| Formula | Symmetry | Method | Result | lab value |
|---|---|---|---|---|
| PbMn₅Cl₁₂ | C2/m | r2SCAN+U+rVV10 | average net Bader charge per Pb atom 1.31 e; average net Bader charge per Mn atom 1.45 e; average net Bader charge per Cl atom -0.71 e | - |
| Ba₂Cu₂UTe₅ | C2/m | HSE06 hybrid DFT | computed band-gap energy 1.01 eV | - |
| Na₈AmSi₆O₁₈ | R3̄m | r2SCAN meta-GGA | minimum Si–O interatomic distance 1.58 Å; minimum Am–O interatomic distance 2.21 Å; minimum Na–O interatomic distance 2.31 Å | - |
| Pr₃MnBi₅ | P6₃/mcm | r2SCAN+rVV10 | volume per atom 29.1 A^3/atom | volume = 28.43 Å³/atom (193 K, diffraction) |
| Ba₂CaPd₃Sb₄ | P4̄m2 | r2SCAN+rVV10 | compression modulus 66 GPa | - |
| CrNi₁₂Si₃ | P4/mmm | r2SCAN meta-GGA | plasma frequency 1.91 eV; RMS Fermi velocity 1.56 ×10⁵ m/s; ρλ 24.0 ×10⁻¹⁶ Ω m²; minimum plasma frequency 1.46 eV; largest principal value of ω_p 2.10 eV; product of bulk resistivity and mean free path (ρ_0λ) along the optimal axis 20.2 ×10⁻¹⁶ Ω m² | - |
| Nb₁₀Ga₆N | P3̄1m | r2SCAN meta-GGA | computed band-gap energy 0.00 eV | - |
| C₄H₂N₅O₆Rb | Pc | r2SCAN+rVV10 | band-gap shift per unit pressure -34.3 meV/GPa; computed volume deformation potential of the band gap a_V 0.72 eV; computed direct band gap deformation potential ∂E_g,dir/∂ln V 0.81 eV; bulk modulus 20.9 GPa | - |